Calculated properties

compound & space group & method & remark & magnetization M [Bohr magnetons per atom] & expt. \\
\hline
Mg3In2S6 & No. 146 & GGA-PBEsol & - & 0.00 & - \\
Al5As3S3 & No. 8 & HSEsol & - & 0.00 & - \\
double perovskite Y2NiMnO6 & - & r²SCAN & - & 0.50 & saturation moment per atom = 0.485 μB (polycrystal, magnetisation at 5 K and 5 T) \\
YFe2Si2 & No. 139 & r2SCAN+rVV10 & - & 1.00 & - \\
Bi2MgO6 & P-31m & HSE & - & 0.00 & - \\
beta-MgMoO4 & - & r2SCAN0 & - & 0.00 & - \\
CdSb4Te7 & No. 164 & HSE06+D3 & - & 0.00 & - \\
ordered Mg0.25Hg0.5Zn0.25Te & No. 82 & r2SCAN+rVV10 & - & 0.00 & - \\
ZrCo4Al & F-43m & r²SCAN & - & 0.90 & - \\
CaSn2O5 & No. 63 & r²SCAN & - & 0.00 & - \\
K2NaInAs2 & Ibam & r2SCAN+rVV10 & - & 0.00 & - \\
MgGa2SnN4 & No. 121 & r2SCAN+rVV10 & - & 0.00 & - \\
CaGa10O16 & No. 160 & r²SCAN & - & 0.00 & - \\
Cu2SnSeS2 & Cmc21 & HSE & - & 0.00 & - \\
Nd3GaTe2 & Immm & HSE & 4f moments left out & 0.00 & - \\
Pt8In2P & No. 123 & r²SCAN & - & 0.00 & - \\
Sc11Nb3O24 & P1 & r2SCAN+rVV10 & - & 0.00 & - \\
monoclinic Gd2MoO6 & - & r2SCAN+U & the magnetic order is undecided & 0.00 & - \\
Er5Ni2In & No. 140 & GGA-PBEsol & 4f moments left out & 0.00 & - \\
CaPtP & No. 26 & r²SCAN & - & 0.00 & - \\
CuRuO4 & Cmmm & vdW-DF-cx & - & 0.00 & - \\
Ga6SnTe10 & C2 & r2SCAN+rVV10 & - & 0.00 & - \\
Zr5Ti7O24 & Pc & r2SCANh & - & 0.00 & - \\
TeSO5 & No. 2 & HSE & - & 0.00 & - \\
ordered Fe3Ga0.5Al0.5 & No. 65 & r²SCAN & - & 1.81 & - \\
Sc6GeSe5 & No. 12 & r²SCAN & - & 0.00 & - \\
VN & Fm-3m & GGA-PBEsol & - & 0.00 & - \\
Mn2FeO5 & P21/m & r2SCAN+U & - & 0.00 & - \\
SnSe2 & No. 43 & r²SCAN & - & 0.00 & - \\
Li2HfP2 & P-4m2 & r2SCAN+rVV10 & - & 0.00 & - \\
AgCuIn2Te2Se2 & No. 5 & r2SCAN+rVV10 & - & 0.00 & - \\
Hf2CSb & No. 194 & r2SCAN+rVV10 & - & 0.00 & - \\